Calculated properties

HSE06+D3 predicts that AuAlSiTe4 (I-4) has a V/N of 28.3 Å^3/atom. r2SCAN meta-GGA predicts that K3Pb5ThF17 (P1, triclinic) has a V/N of 16.5 Å^3/atom. r2SCAN meta-GGA predicts that ScTaRu2 (Fm-3m, cubic) has a V/N of 15.8 Å^3/atom. r2SCAN+rVV10 gives BaTiO(TeO3)2 (Ama2, orthorhombic) a V/N of 14.7 Å^3/atom. HSE06 hybrid DFT predicts that NaCu2SiS2F3 (P2, monoclinic) has a V/N of 18.6 Å^3/atom. Measurements on CaO (Fm-3m) find a volume of 13.95 Å³/atom (298 K, diffraction). HSE06 hybrid DFT gives CaO (Cmmm, orthorhombic) a V/N of 15.3 Å^3/atom. Experimentally, Ba2NiTeO6 (R-3m) has a volume of 13.87 Å³/atom (diffraction). r2SCAN+U gives Ba2NiTeO6 (C2/m, monoclinic) a V/N of 14.0 Å^3/atom. r2SCAN meta-GGA gives KBaBiHgO6 (F-43m, cubic) a V/N of 15.0 Å^3/atom. r2SCAN meta-GGA predicts that SnBrF (P21/c, monoclinic) has a V/N of 25.9 Å^3/atom. r2SCAN meta-GGA gives CaMgZn4Al4Ge4 (P3m1, trigonal) a V/N of 19.7 Å^3/atom. r2SCAN meta-GGA predicts that LiCuMn7Te12 (P-3m1, trigonal) has a V/N of 27.1 Å^3/atom. HSE06+D3 predicts that Mg3AsP (R-3, rhombohedral) has a V/N of 20.3 Å^3/atom. r2SCAN meta-GGA predicts that ZrAg2 (I4/mmm, tetragonal) has a V/N of 18.9 Å^3/atom. As measured, LiAlGeO4 (R-3) has a volume of 11.98 Å³/atom (diffraction). HSE06 hybrid DFT predicts that LiAlGeO4 (Imma) has a V/N of 9.3 Å^3/atom. r2SCAN meta-GGA gives KBa3Ta4O12 (Im-3m, cubic) a V/N of 13.5 Å^3/atom. r2SCAN meta-GGA gives Sc3Al4Se (P4/mmm) a V/N of 19.3 Å^3/atom.